Ti₂ZrCN₂ (#156), +1% strain applied along the [11̄00] axis; r2SCAN; density of states within about 0.2 eV of the Fermi level: 0.373 states/eV per atom; energy relative to the unstrained cell: 1.378 meV/atom; uniaxial stress, positive in tension: 4.280 GPa
paraelectric lithium niobate (#167), under 10 GPa pressure; LDA; volume: 9.8 Å³/atom; vs expt.: LiNbO3 (R-3c) at ambient pressure: volume 10.29 Å³/atom (diffraction)
beta-InSe (P63/mmc), -4.5% biaxial strain in the (0001) plane; PET-OMAD-S+D3(BJ) (machine-learned potential); energy relative to the unstrained cell: 31.32 meV/atom; mean in-plane stress, positive in tension: -4.423 GPa
La₂YLuO₆ (#6), uniaxial [010] strain of -3.6%, laterally clamped; PBE (remark: doubtful); hole mass (harmonic mean over directions): 1.148 m_e; energy relative to the unstrained cell: 13.21 meV/atom
HfSSe (P3m1); optB88-vdW; volume: 24.0 Å³/atom
Au₅Sn (#155); PET-OMat-S (machine-learned potential); volume: 18.9 Å³/atom; vs expt.: volume 17.88 Å³/atom (diffraction)
Ba2LaVO6 (C2/m); WC; hole mass (harmonic mean over directions): 1.718 m_e
MgAl₂SnO₆ (#155); PBE; calculated band gap: 1.52 eV
MgZnBr4 (P2/m); HSE06@PBE; calculated band gap: 4.48 eV
HfSnS₄ (#65), under 1.5 GPa pressure; PBE; density of states within about 0.2 eV of the Fermi level: 0.070 states/eV per atom
K2BrI (P4/mmm); PBE; volume: 37.0 Å³/atom
In4AlAsSb4 (R-3m); r2SCAN; energy of formation: -0.05 eV/atom
ordered Mg₀.₅Zn₀.₅ZrO₃ (#8); HSE06@PBE; calculated band gap: 4.83 eV
RbCrTi3O8 (Cm); PBE+U; largest spin moment on one atom: 2.930 μB
TaNb₂PO₁₀ (#6), with the lattice vectors of TaNb₂VO₁₀; PBEsol; calculated smallest direct gap: 1.299 eV
ordered HfS₀.₅Se₁.₅ (#156), +1% biaxial strain parallel to (0001); rev-vdW-DF2; energy relative to the unstrained cell: 2.252 meV/atom; mean in-plane stress, positive in tension: 1.446 GPa
CoNiSi (#38); r2SCAN; density of states within about 0.2 eV of the Fermi level: 0.603 states/eV per atom; spin polarisation near the Fermi level: -58.52 %; largest spin moment on one atom: 1.370 μB
ordered HgSe₀.₅S₀.₅ (#115); LDA; volume: 26.3 Å³/atom
tetradymite-type Sb2SeTe2 (R-3m), -0.8% biaxial strain in the (0001) plane; HSE06; calculated band gap: 0.00 eV; vs expt.: unstrained Sb2SeTe2 (R-3m): band gap 0.34 eV (296 K, optical transmission)
La₂CoCuSb₄ (#115), +1.5% biaxial strain parallel to (001); PBEsol; strain normal to the (001) plane: -1.412 %
CaMgPCl (#160); GLLB-SC; calculated smallest direct gap: 3.928 eV
HfSiCN (R3m); rev-vdW-DF2; density of states within about 0.2 eV of the Fermi level: 0.253 states/eV per atom; mean Fermi velocity: 6.503 10⁵ m/s
InCrO3 (R3c); PET-OMat-S (machine-learned potential); lowest optical phonon at the zone centre (negative if imaginary): 141.3 cm⁻¹
lithium metathioborate (#160), under 6 GPa pressure; PW91; volume: 14.1 Å³/atom
NaMn₄V₃O₁₂ (#204); PBE+U; energy of formation: -2.08 eV/atom
TaV2ReS8 (P2/m); rev-vdW-DF2; volume: 17.8 Å³/atom
orthorhombic perovskite yttrium scandate, +4.5% biaxial strain parallel to (001), zero out-of-plane strain; PBE; mean distance to the nearest neighbour: 2.177 Å; shortest distance from O to its first shell of neighbours: 2.126 Å; longest distance from O to its first shell of neighbours: 2.547 Å
calcium iridate (#63), +0.8% biaxial strain parallel to (001); PW91; calculated band gap: 0.00 eV; vs expt.: unstrained CaIrO3 (post-perovskite, Cmcm): band gap 0.34 eV (resistivity)
SnBi₂Te₄, sheet; r²SCAN+SOC (remark: doubtful: it includes the strain energy of another functional's geometry); energy of formation: -0.19 eV/atom
zinc-blende ZnS (#216); PBEsol; mean electronic relative permittivity: 6.063; long-wavelength refractive index (mean over directions): 2.462; birefringence (extraordinary less ordinary index): 0.000; vs expt.: electronic permittivity 5.1 (cubic, 298 K), refractive index 2.4 (β); ZnS (wurtzite, P63mc): size of the birefringence 0.02
ordered BaZr₀.₅Ti₀.₅O₃ (#123), -3% biaxial strain parallel to (110); PBE; strain normal to the (110) plane: 2.099 %
SnGeSi (#74); PBEsol; lattice constant a: 4.105 Å; lattice constant b: 4.180 Å; lattice constant c: 17.77 Å; density: 4.779 g/cm³; mean distance to the nearest neighbour: 2.490 Å